Mg4Si3GeN8 (space group P1) was studied in SevenNet-l3i5+D3(BJ) (machine-learned potential), where its average volume per atom equals 11 Å³/atom.
Within PET-MAD-S 1.6 (machine-learned potential), B1 lead monoselenide is found to have an average volume per atom of 30 Å³/atom. Measurements on PbSe (Fm-3m) find a volume of 28.71 Å³/atom (diffraction).